DFT results

crystal; symmetry; system; functional; volume per atom [A^3/atom]; expt.
NiAl4Sn; P4/mmm; -; DFT (PBEsol); 18.3; -
In2PSb; R3m, no. 160; at 3 GPa; r2SCAN meta-GGA; 28.8; -
SiBiSe3; P-31m, no. 162; -; r2SCAN+D3(BJ); 27.5; -
zinc-blende cadmium telluride; -; -; bond-order (force field); 34.1; volume 34.01 Å³/atom (diffraction)
InCu2Sb; Pmmm, no. 47; -; r2SCAN meta-GGA; 19.4; -
Fr2CuAgSO3; Cm, no. 8; -; AM05+U; 28.0; -
Hg3Zn2Te5; I-4m2, no. 119; +2.4% uniaxial strain along [001]; PET-OMAD-S+D3(BJ) (machine-learned potential); 30.7; -
Li3LaP2; P-3m1; -; r2SCAN meta-GGA; 17.8; -